Simulation summary

| compound | space group | system | experiment | theory | cell volume per atom [Å³ per atom] |
|---|---|---|---|---|---|
| Ga4PAs2Sb | R3m | - | - | DFT (PBEsol) | 23.4 |
| PbSi₄C | Imm2, orthorhombic | -1.2% uniaxial strain parallel to [010] | - | HISS | 18.7 |
| InAlSe₂Te | Cm, monoclinic | under biaxial strain of +0.8% in the (001) plane | - | HSE06+D3(BJ) | 24.9 |
| MgPt₂Zn₃ | Cmmm, orthorhombic | - | - | HSEsol | 15.9 |
| Pt₃Au | Cmmm, orthorhombic | - | - | CHGNet 0.3.0 (machine-learned potential) | 16.4 |
| VCuAl | I4mm | - | - | WC | 12.9 |
| In₅N₂As₂Sb | R3m, rhombohedral | - | - | PET-OMAD-S (machine-learned potential) | 23.7 |
| Ga4B2As5Sb | P3m1 | - | - | DFT (r2SCAN) | 20.4 |
| K₆Hg₃O | C2/m, monoclinic | at 1 gigapascals | - | DFT-LDA | 31.1 |
| YAg₂Al | Fm-3m, cubic | - | - | WC | 19.2 |
| stannite-type Cu₂CdSiTe₄ | - | -2% uniaxial strain parallel to [100] | - | sX-LDA | 27.4 |
| PoGa₂S₄ | I4/m, tetragonal | - | - | optB88-vdW | 24.1 |
| Cu₂IrZn | P4/mmm, tetragonal | - | - | hybrid DFT (HSE06) | 12.9 |
| chalcopyrite silver gallium sulfide | - | - | volume = 21.30 Å³/atom (diffraction) | r2SCAN+D3(BJ)-ATM | 21.3 |
| Ti4AlC2S | P-6m2 | - | - | r2SCAN-L | 13.2 |
| Cd₃Mg₂Te₅ | R3m, rhombohedral | - | - | r2SCAN+rVV10 | 34.1 |
| Pt₂Cu₅Ni | I4/mmm, tetragonal | - | - | r2SCAN+rVV10 | 12.2 |
| Ta₂Ti₂GeSi | P4mm, tetragonal | - | - | DFT (r2SCAN) | 15.8 |
| SrInN | P4/nmm | - | - | HSE12s | 20.7 |
| InB₃N₄ | Cm, monoclinic | under biaxial strain of +0.5% in the (001) plane | - | SevenNet-l3i5 (machine-learned potential) | 9.1 |
| GaAlAs₂ | P3m1, trigonal | - | - | DFT (PBEsol) | 22.8 |
| V₂W | I4/mmm, tetragonal | - | - | MACE-MPA-0 (machine-learned potential) | 14.4 |
| tetragonal silver cadmium iodide | I-42m, tetragonal | - | - | HISS | 39.3 |
| PtAuZn | I4mm | - | - | DFT (r2SCAN) | 15.3 |
| CaPb₂SnTe₄ | P2/m, monoclinic | +2.4% uniaxial strain parallel to [001] | - | optPBE-vdW | 35.1 |
| ScHf₄Cu | P4/mmm, tetragonal | - | - | DFT (PBEsol) | 20.1 |
| NaBC | P6₃/mmc, hexagonal | - | - | PET-OMat-S (machine-learned potential) | 9.6 |
| NbAu | P4/nmm, tetragonal | - | - | MS2 | 17.4 |
| TaSn₂ | I4/mcm, tetragonal | - | TaSn2 (Fddd): volume = 22.04 Å³/atom (diffraction) | r2SCAN+SOC | 22.3 |
| In₃AlGaSb₅ | Cm, monoclinic | - | - | BEEF-vdW | 34.5 |
| TaNbCN | P-6m2, hexagonal | - | - | SevenNet-0 (machine-learned potential) | 11.4 |
| lead(II) oxide | P2₁3, cubic | - | PbO (P4/nmm): volume = 19.88 Å³/atom (300 K, diffraction) | PET-OMat-S (machine-learned potential) | 20.9 |